Crystal & Symmetry & System & Functional & Remark & Result & observed \\
\hline
Mg2In12Sn10PTe23 & Imm2 & - & r²SCAN+rVV10 & - & formation enthalpy -0.36 eV atom⁻¹ & - \\
germanium(II) iodide & Fddd & - & DFT-HSE06 & - & theoretical bandgap 2.46 eV & GeI2 (P-3m1): band gap 2.59 eV (optical measurement) \\
CsCu7 & P-3m1 & - & r²SCAN+rVV10 & - & atomic volume 22.2 A^3/atom & - \\
ZnAlON & Pmc21 & Be on Al's site & derived from HSE06, and from the study of a defect (r²SCAN, against HSE06's band edges, with one trapped carrier's self-interaction removed) & - & impurity acceptor level depth, measured from the closest band edge 0.85 eV & - \\
Al4KO2N3 & P-4m2 & - & G₀W₀@r²SCAN & - & theoretical E_g (G0W0) 6.22 eV & - \\
ZrZn2Al & P4/mmm & (113) surface & DFT-r2SCAN & - & vacuum work function 3.91 eV & - \\
sodium niobium sulfide NaNbS6 & Cc & - & r²SCAN+rVV10 & - & ρ 2.99 g/cm³; decomposition energy (negative if stable) 100 meV per atom; E_coh 3.98 eV atom⁻¹ & - \\
Li4NaCs2SbTe2 & P4/nmm & (100)-oriented surface & r²SCAN+rVV10 & a learned potential puts a cut that couldn't be used 0.23 J/m² lower & electron affinity at the semilocal level 1.93 eV; ionization potential (semilocal DFT) 3.32 eV & - \\
Ba6Mg21Al2 & I4/mmm & - & DFT-r2SCAN & - & bulk modulus B 28 GPa & - \\
Zn2TaN3 & Cmc21 & (100) surface & DFT-r2SCAN & - & surface formation energy 1.12 J m⁻² & - \\
DyUO4 & Fd-3m & - & DFT-r2SCAN & 4f moments left out & magnetic moment per atom 0.17 Bohr magnetons per atom & - \\
magnesium scandium selenide & Pmma & - & DFT-r2SCAN & - & formation enthalpy -1.73 eV atom⁻¹ & - \\